First-principles data

NaCl-type SrO, uniaxial strain ∥ [111]: -1.6% by r2SCAN => atomic volume 17.0 A^3/atom [measured: unstrained SrO (Fm-3m): volume 17.01 Å³/atom (diffraction)]
Ni2B in I4/mcm, biaxially strained by -2% in the (001) plane by HSE06 => atomic volume 8.3 A^3/atom [measured: unstrained Ni2B (I4/mcm): volume 8.82 Å³/atom (diffraction)]
Sc4HfTiIr6 in C2/m, biaxially strained by +0.5% in the (100) plane by PET-OMat-S (machine-learned potential) => atomic volume 16.8 A^3/atom
NbFe5 in F-43m, at p = 6 GPa by r²SCAN+rVV10 => atomic volume 12.4 A^3/atom
TiGeSi2O8 in Immm by r2SCAN => atomic volume 8.8 A^3/atom
GeSi6C in R3m, at 10 GPa by LDA => atomic volume 16.4 A^3/atom
YTaGe in P4/nmm by HISS+SOC => atomic volume 21.0 A^3/atom
Nb6C2O3N in Cm by r2SCAN => atomic volume 11.8 A^3/atom
SbSeO in I4/mmm by r2SCAN => atomic volume 19.2 A^3/atom
NbWRuCu in Pmm2 by BEEF-vdW => atomic volume 15.1 A^3/atom
LiNbOsPb in F-43m by N12 => atomic volume 16.2 A^3/atom
L10 NiFe, biaxially strained by +0.5% in the (110) plane by EAM (force field) => atomic volume 10.4 A^3/atom [measured: unstrained NiFe (P4/mmm): volume 11.49 Å³/atom (diffraction)]
Cs2KMoBrF5 in I4mm, +1.5% biaxial strain in the (001) plane by r2SCAN => atomic volume 24.1 A^3/atom
Cs2NaRhF6 in Fm-3m by LDA => atomic volume 15.3 A^3/atom
FrK3I4 in Cmmm by r²SCAN+SOC => atomic volume 49.2 A^3/atom
beta-MnB by SevenNet-0 (machine-learned potential) => atomic volume 8.3 A^3/atom [measured: volume 8.59 Å³/atom (300 K, diffraction)]